## Ba₃CrN₃ [P6₃/m]
r²SCAN results
volume: 23.4 Å³ per atom

## Pb₄(CO₃)Cl₆·H₂O [P2₁/m]
r²SCAN+rVV10 results
volume: 18.6 Å³ per atom
measured: volume = 18.94 Å³/atom (diffraction)

## YGaS₃ [Ama2]
r²SCAN+rVV10 results
volume: 25.3 Å³ per atom

## Mn₃As₂ [C2/m]
r²SCAN results
volume: 17.1 Å³ per atom

## Ba₃Bi₂FeO₉ [P-3m1]
r²SCAN+U results
volume: 14.9 Å³ per atom

## Al2TeO6 [P42/mnm]
r²SCAN results
volume: 9.6 Å³ per atom

## KSn₂Cl₅ [I4/mcm]
r²SCAN+rVV10 results
volume: 26.9 Å³ per atom

## Y₂HfO₅ [Cmcm]
r²SCAN results
volume: 15.5 Å³ per atom

## B₂CS [I-42d]
r²SCAN results
volume: 8.8 Å³ per atom

## TiSnO₄ [Cm]
r²SCAN results
volume: 11.3 Å³ per atom

## Bi₃O₅ [P-1]
r²SCAN results
volume: 16.7 Å³ per atom

## K₂Sm₂IrO₇ [R-3c]
r²SCAN results
volume: 14.4 Å³ per atom

## MgMnTi₂O₆ [R3]
r²SCAN+U results
volume: 10.6 Å³ per atom

## LaIrO₃ [Pnma]
r²SCAN results
volume: 12.7 Å³ per atom

## KPrO₂ [R-3m]
r²SCAN results
volume: 18.2 Å³ per atom
measured: volume = 17.83 Å³/atom (diffraction)

## TlPt₂S₃ [P-3m1]
r²SCAN results
volume: 22.3 Å³ per atom